DFT results

Sn4Ge3C (space group No. 215) | PET-OMAD-S (machine-learned potential) | volume: 24.9 Å³ per atom
WSSe (space group No. 8) | SevenNet-l3i5+D3(BJ) (machine-learned potential) | volume: 18.6 Å³ per atom
WTeCr2O12 (space group No. 75) | PBEsol | volume: 12.1 Å³ per atom
GeSb2Se2Te2 (space group No. 160) | optB86b-vdW | volume: 28.4 Å³ per atom
copper antimony disulfide (space group No. 62) | PET-OMAD-S (machine-learned potential) | volume: 20.0 Å³ per atom [measured: volume = 20.70 Å³/atom (diffraction)]
Ta2NbWO8 (space group No. 2) | MACE-MPA-0 (machine-learned potential) (remark: doubtful: it relaxed to a cell whose proportions differ from the given one's by over 8%) | volume: 12.3 Å³ per atom
In5Sb4Bi (space group Imm2) | PBEsol | volume: 35.3 Å³ per atom
Al4As3P (space group No. 215) | PBEsol | volume: 22.2 Å³ per atom